First-principles data

LDA (VWN) gives Ta<sub>2</sub>GeSeTe (#156) a density of states within about 0.2 eV of the Fermi level of 0.325 states/eV per atom. DFT-PBEsol gives WCu<sub>8</sub> (#139) a formation energy of 0.2 eV/atom. DFT-HSE06 gives AuAg<sub>2</sub>InSn<sub>4</sub> (#164) a calculated band gap of 0.0 eV. DFT-r2SCAN gives NiAu<sub>2</sub> (#65) (Cmmm atomic arrangement) a formation energy of 0.1 eV/atom. rVV10 gives CH6F6N3As (R-3m) a lowest optical phonon at the zone centre (negative if imaginary) of 49.45 cm⁻¹. HSE06+D3 gives C11H24Cl6In2Te2 (P-1) a volume of 14 Å³/atom. PET-OMat-S (machine-learned potential) predicts that Sc4Pd3In (R-3m) has a lowest optical phonon at the zone centre (negative if imaginary) of 25.11 cm⁻¹. DFT-r2SCAN predicts that SrPdCu<sub>4</sub> (#187) (+1.5% biaxial (0001) strain at constant perpendicular cell length) (remark: doubtful: the k-mesh, or the interpolation on it, may be too coarse) has a density of states within about 0.2 eV of the Fermi level of 0.290 states/eV per atom. SG4 gives Ca2Pt2GaSn3 (Cm) (at 0.5 GPa) a calculated band gap of 0.0 eV. r2SCAN+D3(BJ) predicts that NbCdI4 (C2/m) (remark: doubtful: the cells may be in different spin or electronic states, so their differences needn't come from the stated change) has a volume of 34 Å³/atom. DFT-PBEsol predicts that BaCu2O2 (I41/amd) (+1% uniaxial strain along [001]) has an energy relative to the unstrained cell of 0.471 meV/atom and a uniaxial stress, positive in tension of 1.025 GPa. PET-OMat-S (machine-learned potential) gives Ru<sub>2</sub>PtNiAl<sub>4</sub> (#99) a formation energy of -0.8 eV/atom. r2SCAN+D3(BJ) gives WRu6Ti5 (Cmmm) a formation energy of -0.7 eV/atom. DFT-r2SCAN predicts that Mn<sub>5</sub>In (#65) (uniaxially strained by -2% along [010]) (remark: doubtful: it relaxed to a cell whose proportions differ from the given one's by over 8%) has a volume of 16 Å³/atom. DFT-r2SCAN predicts that PdNiIn<sub>4</sub> (#123) (lattice fixed to that of PdAuIn<sub>4</sub>) has a mean distance to the nearest neighbour of 2.783 Å and a mean distance from the Ni site to its 8 nearest neighbours of 2.771 Å. mBEEF gives CeZnPO (R-3m) (-0.75% biaxial strain in the (10-10) plane) a magnetic moment of 0.2 μB/atom. WC gives NaCN (#9) (under 0.5 GPa) an electron effective mass of 0.93 m_e. DFT-r2SCAN predicts that Ca<sub>2</sub>Pt<sub>2</sub>Pd<sub>2</sub>P<sub>3</sub> (#119) has a density of states within about 0.2 eV of the Fermi level of 0.374 states/eV per atom. DFT-PBEsol predicts that Cs<sub>3</sub>SbO<sub>4</sub> (#44) (remark: doubtful) has a hole mass (harmonic mean over directions) of 3.554 m_e. DFT-HSE06 gives Ba<sub>2</sub>Ir<sub>2</sub>Al<sub>7</sub>Cd (#10) a volume of 22 Å³/atom. optB88-vdW gives C<sub>10</sub>H<sub>8</sub>Cl<sub>2</sub>CuI<sub>2</sub>N<sub>2</sub> (#2) (uniaxially strained by +0.5% along [100]) a hole mass (harmonic mean over directions) of 2.109 m_e and a largest spin moment on one atom of 0.475 μB. DFT-r2SCAN gives CuBC4N4 (P-43m) a volume of 16 Å³/atom. DFT-PBEsol gives MnCoGe (#194) a magnetic moment of 0.9 μB/atom. Measurements on it find a saturation moment per atom of 0.92 μB (Ni2In type). PET-OMat-S (machine-learned potential) gives Ca<sub>2</sub>CuGe<sub>2</sub> (#12) a lowest optical phonon at the zone centre (negative if imaginary) of 73.81 cm⁻¹. rev-vdW-DF2 predicts that C<sub>6</sub>H<sub>6</sub>N<sub>2</sub>O<sub>2</sub>S (#2) has a calculated band gap of 2.7 eV. HSE06+D3 gives C<sub>28</sub>H<sub>18</sub>N<sub>6</sub> (#2) a lattice constant a of 7.028 Å, a lattice constant b of 8.473 Å, a lattice constant c of 9.915 Å, a density of 1.411 g/cm³ and a mean distance to the nearest neighbour of 1.158 Å. As measured, it has a = 7.045, c = 9.768 Å (single crystal, 273 K, single-crystal X-ray diffraction, on the paper's own axes). DFT-PBEsol predicts that AlB2-type VB<sub>2</sub> (#191) (under biaxial strain of -1.6% in the (0001) plane) has a density of states within about 0.2 eV of the Fermi level of 0.398 states/eV per atom, a mean Fermi velocity of 5.012 10⁵ m/s, an energy relative to the unstrained cell of 9.586 meV/atom and a mean in-plane stress, positive in tension of -13.06 GPa. DFT (LDA) predicts that In<sub>3</sub>Te (#44) has a volume of 28 Å³/atom. DFT-PBEsol predicts that ScTi<sub>2</sub>Cr<sub>3</sub> (#123) (remark: doubtful) has a magnetic moment of 0.0 μB/atom. rSCAN predicts that Cs<sub>2</sub>ZnClI<sub>3</sub> (#71) has a formation energy of -1.5 eV/atom. DFT-HSE06 gives SrCaNi4F12 (C2/m) (+2% biaxial strain in the (001) plane, other dimensions held) a calculated band gap of 6.3 eV. DFT (LDA) gives CuSbTe<sub>2</sub> (#38) a volume of 24 Å³/atom.